## L21 Ni2CuSn
PBEsol+SOC results
density of states within about 0.2 eV of the Fermi energy: 0.550 states/eV per atom
average Fermi velocity: 6.100 10⁵ m/s

## RuInS4 [P21/c]
DFT (PBEsol) results
E_form: -0.38 eV atom⁻¹

## Sn3MgS4 [Pm-3m]
DFT (r2SCAN) results
νH: 0.262
polycrystalline longitudinal sound velocity: 4.864 km/s
transverse elastic wave velocity in the polycrystal: 2.761 km/s
θD from elastic constants: 321.6 K

## LiIrS2 [P-3m1]
DFT (r2SCAN) results
θD from elastic constants: 342.1 K

## HfNbZn6 [P4/mmm]
DFT-LDA results
remark: doubtful: it includes the strain energy of another functional's geometry
E_form: -0.19 eV atom⁻¹

## kesterite Cu2ZnSnS4
DFT (PBEsol) results
average volume per atom: 19.4 A^3/atom
lab value: volume = 20.02 Å³/atom (293 K, diffraction)

## zinc-blende GaN [F-43m], uniaxially strained by +1.6% along [110]
hybrid DFT (HSE06) results
calculated band-gap energy: 2.94 eV
lab value: unstrained GaN (zincblende, F-43m): band gap = 3.3 eV (0 K)

## ZrNbNi2Si4 [P4mm]
DFT-LDA results
density of states within about 0.2 eV of the Fermi energy: 0.700 states/eV per atom